Calculated properties

At the GW (G0W0 from PBEsol) level, monoclinic InGaS2 (space group P21/m, monoclinic) shows a calculated lowest direct band-gap energy E_dir of 2.231 eV.

According to HSE06 hybrid DFT, the monoclinic aluminum oxide (001) surface (space group P21/c, monoclinic) (5.0 Å slab) has a calculated lowest direct band-gap energy E_dir of 5.625 eV. Experiment gives bulk Al2O3 (R-3c) a band gap of 8.8 eV.

According to SG4, monoclinic Cs2BeO2 (space group C2/m, monoclinic) has a calculated lowest direct band-gap energy E_dir of 2.505 eV.

At the r2SCAN meta-GGA level, the (110) surface of Cs2GeBr6 (space group Fm-3m) (3.8 Å film) shows a calculated lowest direct band-gap energy E_dir of 1.857 eV.

At the SCAN+rVV10 level, the rhombohedral Al2PAs (11-20) surface (space group R-3m, rhombohedral) (7.2 Å slab) (remark: doubtful: the gap is so narrow that the bands may be crossed or inverted) shows a calculated lowest direct band-gap energy E_dir of 0.547 eV.

According to r2SCAN+D3(BJ), rhombohedral CaS2C2O6F6 (space group R-3, rhombohedral) has a calculated lowest direct band-gap energy E_dir of 7.446 eV.

According to DFT-LDA, the monoclinic Pb3CdSSe3 (010) surface (space group Cm, monoclinic) (4.2 Å slab) has a calculated lowest direct band-gap energy E_dir of 1.772 eV.

According to HSE06 hybrid DFT, the tetragonal In2GaAs2Sb (100) surface (space group I-4m2, tetragonal) (10.7 Å slab) has a calculated lowest direct band-gap energy E_dir of 0.966 eV.

According to GGA-PBEsol, the (010) surface of Pb5STe4 (space group C2/m) (4.5 Å film) has a calculated lowest direct band-gap energy E_dir of 1.085 eV.

According to r2SCAN+D4, the tetragonal CaAl2Te4 (100) surface (space group P4/nbm, tetragonal) (12.0 Å slab) has a calculated lowest direct band-gap energy E_dir of 2.147 eV.

According to N12, the monoclinic CdGePAs (010) surface (space group Cc, monoclinic) (4.1 Å slab) has a calculated lowest direct band-gap energy E_dir of 1.170 eV.

According to sX-LDA, the monoclinic Ga2SSeTe (010) surface (space group Cc, monoclinic) (10.3 Å slab) has a calculated lowest direct band-gap energy E_dir of 1.436 eV.

At the r2SCAN+D3(BJ) level, the trigonal SrBeAsH (11-20) surface (space group P3m1, trigonal) (7.9 Å slab) shows a calculated lowest direct band-gap energy E_dir of 1.917 eV.

At the HISS+SOC level, RuSeTe (space group P21/c) shows a calculated lowest direct band-gap energy E_dir of 2.212 eV and a mh* (harmonic average over directions) of 0.421 m₀.

According to HISS, the tetragonal Zn5S2SeTe2 (100) surface (space group I-4m2, tetragonal) (8.1 Å slab) has a calculated lowest direct band-gap energy E_dir of 2.688 eV.

At the HSE06 hybrid DFT level, the (010) surface of Na2CN2 (space group C2/m) (19.8 Å film) shows a calculated lowest direct band-gap energy E_dir of 3.972 eV.